First-principles data

[DFT (r2SCAN)] ZrTi2 (space group P-6m2): density of states within about 0.4 eV of the Fermi level = 1.067 states/eV per atom
[DFT-PBE] TiMoN(100) (space group I-4m2, no. 119), 8.5 Å thick film: density of states within about 0.2 eV of the Fermi level = 0.753 states/eV per atom
[DFT (r2SCAN)] TaVC2(110) (space group P4/mmm, no. 123), 8.7 Å thick film: density of states within about 0.2 eV of the Fermi level = 0.513 states/eV per atom
[DFT-PBEsol] wurtzite indium monoarsenide (space group P63mc, no. 186): volume = 28.1 Å³ per atom [expt.: InAs (F-43m): volume = 27.79 Å³/atom (diffraction)]
[DFT-PBE] ZrNiSi2 (space group Pmn21, no. 31): lattice constant a = 3.877 Å, lattice constant b = 5.718 Å, lattice constant c = 5.225 Å, density = 5.909 g/cm³, mean distance to the nearest neighbour = 2.466 Å, shortest distance between two atoms = 2.366 Å
[DFT-PBE] TiPdSi2(100) (space group Pmn21, no. 31), 5.9 Å thick film: density of states within about 0.2 eV of the Fermi level = 0.677 states/eV per atom
[BLYP] ScAlN2 (space group C2/m, no. 12): calculated smallest direct gap = 1.821 eV
[hybrid DFT (HSE06)] alpha-anhydrous cadmium sulfate(100), 9.9 Å thick film: calculated smallest direct gap = 4.927 eV